Computed values

DFT-r2SCAN predicts that orthorhombic In₃PAs₂ in Pmm2 has a lowest optical phonon at the zone centre (negative if imaginary) of 42.44 cm⁻¹.

PET-MAD-S 1.6 (machine-learned potential) predicts that tetragonal Ti₂Ag in I4/mmm (constrained to the Zr₂Ag lattice) has a lowest optical phonon at the zone centre (negative if imaginary) of 61.09 cm⁻¹.

DFT-PBEsol gives YNbO4 in P21 (+0.75% uniaxial strain along [001]) a longest distance from Nb to its first shell of neighbours of 2.181 Å and a mean transverse strain of -0.147 %.

MACE-MPA-0 (machine-learned potential) gives tetragonal RuNbN₂ in I4₁/amd a formation energy of -0.25 eV per atom.

DFT-r2SCAN predicts that rhombohedral Sb₂RuFeO₆ in R3 (remark: doubtful: the cells may be in different spin or electronic states, so their differences needn't come from the stated change) has a density of states within about 0.2 eV of the Fermi level of 0.558 states/eV per atom and a spin polarisation near the Fermi level of 56.04 %.

PBE0 gives trigonal ordered AlP₀.₅As₀.₅ in P3m1 a calculated smallest direct gap of 3.409 eV.

DFT-PBE predicts that a sheet of Nb2MoWS8 (+0.5% biaxial strain in its plane) has a calculated band gap of 0.00 eV.

DFT-PBE gives LuAuSn in F-43m a volume of 24.6 Å³ per atom. Experiment gives it a volume of 23.58 Å³/atom (diffraction).

PET-OMAD-S (machine-learned potential) predicts that monoclinic Hf₃NbTi₂N₆ in C2/m has a bulk modulus of 273 GPa.

SCAN gives wurtzite ZnTe a calculated band gap of 1.44 eV. As measured, ZnTe (P63mc) has a band gap of 2.3 eV (nanostructure, micro-photoluminescence of single nanowires at room temperature).

HSE06@PBE predicts that an atomically thin sheet of SnTe (remark: doubtful: the k-points may have missed a band edge, or a crossing of bands) has a calculated smallest direct gap of 0.906 eV.

DFT-PBEsol gives Fe5CoPtNi in P4/mmm a lattice constant a of 3.582 Å, a lattice constant c of 7.233 Å, a density of 10.59 g/cm³ and a mean distance to the nearest neighbour of 2.478 Å.